Ru2CoAl3 [Cmmm] by DFT (r2SCAN) => volume 12.7 A^3/atom
SnC [P63mc], +1.6% axial strain in the [11-20] direction by optB88-vdW => volume 17.0 A^3/atom
PbCd2HgSe4 [C2] by hybrid DFT (HSE06) => volume 31.7 A^3/atom
TiPd2 [I4/mmm] by MEAM (force field) => volume 15.1 A^3/atom
Cu2HgGeSeTe3 [Cm], (001) in-plane biaxial strain of -2.4% by DFT (PBEsol) => volume 26.2 A^3/atom
CoPt7 [I4/mmm] by DFT (PBEsol) => volume 14.5 A^3/atom
SrZrPI [R3m] by DFT (r2SCAN) => volume 27.6 A^3/atom
Al3AsS3 [Cm] by DFT (PBEsol) => volume 22.2 A^3/atom
IrAg [Pm-3m] by DFT (r2SCAN) => volume 15.5 A^3/atom
AgCu [R-3m], -0.75% axial strain in the [0001] direction by DFT (r2SCAN) => volume 14.5 A^3/atom
KH2PO3Se [Cm] by DFT (r2SCAN) => volume 14.8 A^3/atom
LiLuS2 [R-3m] by PET-OMat-S (machine-learned potential) => volume 19.5 A^3/atom
C7H3F2Sb [P21/m] by MACE-MPA-0+D3(BJ) (machine-learned potential) (remark: doubtful: it relaxed to a cell whose proportions differ from the given one's by over 8%) => volume 13.0 A^3/atom
W3GaC2 [P63/mmc] by DFT (r2SCAN) => volume 12.4 A^3/atom
Ti3SSe2Te3 [P3m1] by r2SCAN+rVV10 => volume 24.4 A^3/atom
Ag2B [P63/mmc] by DFT (PBEsol) => volume 13.7 A^3/atom
ε-InSe [P-6m2], +3.6% uniaxial strain along [11-20] by MACE-MPA-0+D3(BJ) (machine-learned potential) => volume 30.6 A^3/atom
Co6NiGe4 [P3m1] by SevenNet-0 (machine-learned potential) => volume 12.4 A^3/atom
Hg3Bi2S2Cl8 [C2/m], +0.8% biaxial strain in the (100) plane by PET-MAD-S 1.6+D3(BJ) (machine-learned potential) => volume 26.9 A^3/atom; vs expt.: unstrained Hg3Bi2S2Cl8 (C2/m): volume 26.40 Å³/atom (293 K, diffraction)
In2B4PSb5 [P3m1], -0.75% biaxial strain in the (0001) plane by r2SCAN+rVV10 => volume 21.6 A^3/atom
C4Si [R3m], +1.2% axial strain in the [0001] direction by DFT (r2SCAN) => volume 7.7 A^3/atom
GaAl3P3Bi [R3m] by GFN1-xTB (tight binding) => volume 24.9 A^3/atom
Zr6Si2BC [C2/m] by DFT (r2SCAN) => volume 17.7 A^3/atom
NbAu5 [Cmmm], (001) in-plane biaxial strain of +1% by hybrid DFT (HSE06) => volume 17.7 A^3/atom
PbGeTe6 [P4/mmm], (110) in-plane biaxial strain of +2.4% by MACE-MPA-0 (machine-learned potential) => volume 33.0 A^3/atom
ZrSn2S6 [P-31m], P-31m order with 33% unlike pairs by r2SCAN+D3(BJ) => volume 23.0 A^3/atom
LiTiPO [Pmma] by DFT (r2SCAN) => volume 14.6 A^3/atom
PbSnMgTe3 [Imm2], (100) in-plane biaxial strain of +2% by DFT (r2SCAN) => volume 32.3 A^3/atom
Zn2TiO4 [I4/mmm] by MACE-MPA-0 (machine-learned potential) => volume 11.4 A^3/atom; vs expt.: Zn2TiO4 (P4322): volume 10.81 Å³/atom (diffraction)
RbLi2BrCl2 [Immm], +0.8% uniaxial strain along [010] by SevenNet-l3i5 (machine-learned potential) => volume 25.5 A^3/atom
C6H4ClN3 [Fdd2] by rVV10 => volume 11.2 A^3/atom; vs expt.: volume 11.94 Å³/atom (293 K, diffraction)
W2Pt3 [I4/mmm] by PET-OMAD-S (machine-learned potential) => volume 15.1 A^3/atom